Simulation summary

Task: estimate the r2SCAN meta-GGA result for Re$_4$OsAl$_4$ [I4/mmm].
Answer: magnetic moment per atom 0.00 Bohr magnetons per atom

Task: estimate the r2SCAN meta-GGA result for Rb2Hg3Cl4 [I4/mmm].
Answer: volume per atom 33.5 Å³/atom

Q: What does r2SCAN meta-GGA give for calcium metaphosphate (CaP$_2$O$_6$) [P4$_1$2$_1$2] (spin-unpolarized)?
A: The volume per atom is 14.4 Å³/atom.
As measured, CaP2O6 (Cc) has a volume of 13.07 Å³/atom (296 K, diffraction).

Task: estimate the r2SCAN meta-GGA result for LiYSe2 [Cm].
Answer: volume per atom 23.5 Å³/atom

Task: estimate the PBEsol with independent particles and HSE06's gap, at long wavelengths result for Hg2B5O9Cl·H2O [P1] (gap: HSE06, wavelength: 532, thickness: 500).
Answer: index of refraction n(λ → ∞) at the independent-particle level 1.86 and zero-frequency birefringence at the independent-particle level 0.113

Task: estimate the r2SCAN+rVV10 result for Li2ZrCl6 [P-31m].
Answer: density 2.75 g/cm3, energy relative to competing phases 22 meV atom⁻¹ and E$_{coh}$ 4.05 eV/atom
As measured, Li2ZrCl6 (phase not stated) has a density of 2.5 g/cm³ (298 K).

Q: What does r2SCAN meta-GGA give for ScAl$_2$O$_3$N [R3m] (remark: without LO-TO splitting)?
A: The maximum zone-center phonon frequency (no LO-TO splitting) is 756 cm^-1.

Q: What does DFT (PBE) give for BaCaGe [P6$_3$/mmc]?
A: The magnetic moment per atom is 0.00 Bohr magnetons per atom.

Q: What does r2SCAN meta-GGA give for LaFeAsO [P4/nmm]?
A: The maximum eigenvalue of the hole effective-mass tensor is 44.97 m_0, the energy separation between the highest and second-highest valence bands at the VBM k-point is 0.77 eV, the minimum CB to CB+1 separation ΔE$_{min}$ around the CBM is 0.13 eV and the minimum energy spacing between the highest and second-highest valence bands near the band edge is 0.63 eV.

Task: estimate the r2SCAN meta-GGA result for KLiCdS$_2$ [I$\bar{4}$m2].
Answer: static dielectric constant ε$_0$ 12.4

Task: estimate the r2SCAN+U result for SrNdCrO4 [I4mm].
Answer: lowest Γ-point optical phonon frequency across both magnetic orders 101 cm^-1 and Γ-point spin-phonon shift 34 cm^-1

Q: What does r2SCAN meta-GGA give for NaCl-type indium monotelluride?
A: The magnetic moment per atom is 0.00 Bohr magnetons per atom.

Q: What does r2SCAN meta-GGA give for CaIn$_2$P$_2$ [P$\bar{3}$m1]?
A: The magnetic moment per atom is 0.00 Bohr magnetons per atom.

Q: What does r2SCAN meta-GGA give for post-titanite CaGe$_2$O$_5$?
A: The magnetic moment per atom is 0.00 Bohr magnetons per atom.

Task: estimate the r2SCAN+rVV10 result for BaTlPbBi [Pmmm].
Answer: volume per atom 33.0 Å³/atom

Q: What does HSE06 hybrid DFT give for CuSi$_2$P$_3$ [Imm2]?
A: The calculated E$_g$ (direct) is 0.26 eV.

Task: estimate the G0W0 with the Bethe-Salpeter equation (from r2SCAN) result for antifluorite K2O [Fm-3m] (remark: estimated for the indirect exciton, with the direct one at 3.42 eV).
Answer: calculated optical band gap (G0W0-BSE) 2.96 eV

Task: estimate the r2SCAN+rVV10 result for thallium indium diselenide (TlInSe$_2$) [P6$_3$/mmc].
Answer: formation enthalpy -0.65 eV/atom

Q: What does r2SCAN meta-GGA give for BeZrN2 [P3m1]?
A: The calculated E$_g$ (direct) is 2.86 eV.

Q: What does r2SCAN meta-GGA give for palladium diantimonide (PdSb$_2$) [Fm$\bar{3}$m]?
A: The density is 8.11 g/cm3, the E$_{coh}$ is 3.29 eV/atom and the density of states at the Fermi energy is 0.281 per eV per atom.
In experiments on PdSb2 (pyrite, Pa-3), the density is 8.625 g/cm³ (298 K).

Task: estimate the r2SCAN+rVV10 result for 1201-type TlSr$_2$CuO$_5$.
Answer: magnetic moment per atom 0.00 Bohr magnetons per atom

Q: What does r2SCAN meta-GGA give for MgMo3S4 [P1]?
A: The formation enthalpy is -0.98 eV/atom.

Q: What does r2SCAN+rVV10 give for LiAlGeSe$_4$ [I$\bar{4}$]?
A: The magnetic moment per atom is 0.00 Bohr magnetons per atom.

Task: estimate the r2SCAN+rVV10, averaged at 300 K result for tin(II) iodide (SnI$_2$) [P$\bar{3}$m1].
Answer: direction-averaged hole mass 0.92 m_0